paraelectric LiTaO3 was studied in r2SCAN, where its average volume per atom equals 10.7 Å³ per atom. In experiments on LiTaO3 (R3c), the volume is 10.57 Å³/atom (293 K, diffraction).

Within LDA, rock-salt CaSe (Fm-3m) is found to have an average volume per atom of 24.3 Å³ per atom.

CuCd4As3 (P-6m2, No. 187) was studied in MACE-MPA-0 (machine-learned potential) (remark: doubtful: it relaxed to a cell whose proportions differ from the given one's by over 8%; without LO-TO splitting), where its top zone-centre optical mode equals 153 cm⁻¹.

Within r2SCAN, In4Ga2As3Sb3 (C2, No. 5) is found to have a unit cell dimension a of 18.47 angstrom, a b lattice parameter of 6.208 angstrom, a c of 6.184 angstrom, a volumetric mass density of 5.567 g cm⁻³, an average nearest-neighbour interatomic distance of 2.587 angstrom and a β angle of the conventional unit cell of 90.45 °.

Li2TaAsO6 (P4/m, No. 83) was studied in PBE, where its volumetric mass density equals 5.747 g cm⁻³, its average nearest-neighbour interatomic distance equals 1.974 angstrom, its unit cell dimension a equals 5.224 angstrom, its c equals 3.872 angstrom and its mean As-site bond distance (CN = 6) equals 1.874 angstrom.

Within r2SCAN, CdSnSi2O6 (C2/c, No. 15) is found to have a unit cell dimension a of 10.66 angstrom, a b lattice parameter of 9.179 angstrom, a c of 5.440 angstrom, a volumetric mass density of 4.950 g cm⁻³, an average nearest-neighbour interatomic distance of 1.749 angstrom and a β angle of the conventional unit cell of 105.0 °.

Ir2PtNiSi4 (Pm, No. 6) was studied in SCAN, where its mean density of states in a window of roughly ±0.2 eV centred on EF equals 0.176 states/eV per atom.

W2SSe2Te (Cm) was studied in optB88-vdW (remark: doubtful: it includes the strain energy of another functional's geometry), where its ΔHf equals -0.48 eV per atom.

Within PBEsol, Ba2CaWO6 (I4/m, No. 87) (-1.5% biaxial strain in the (110) plane) is found to have an E_strain of 5.932 meV atom⁻¹ and an average in-plane stress (tensile positive) of -4.304 GPa.

An ultrathin sheet of ordered WSe1.5S0.5 (-2% biaxial strain in its plane) was studied in HSE06@PBE, where its E_vac − E_CBM equals 3.21 eV.

InGa3Al2N6 (Cm, No. 8) was studied in PBE0@PBE, where its theoretical bandgap equals 3.68 eV.

Within PBE+U+D3(BJ)-ATM, ScCu2AlO4 (P-3m1) is found to have a Debye temperature derived from elastic moduli of 487.6 K.

Sr2TiRuO6 (P4/mbm, No. 127) was studied in PBE, where its magnetic moment per atom equals 0.18 μB per atom.

Ca2TiSnO6 (Pmm2, No. 25) was studied in PBE, where its theoretical direct gap Eg,dir equals 3.232 eV.

ordered Zr0.5Ti0.5O2 (P-4m2, No. 115) was studied in r2SCAN, where its average volume per atom equals 10.6 Å³ per atom.

In6AlGaS8 (Amm2) (-1.2% biaxial strain in the (010) plane) was studied in r2SCAN, where its E_strain equals 1.490 meV atom⁻¹ and its average in-plane stress (tensile positive) equals -0.754 GPa.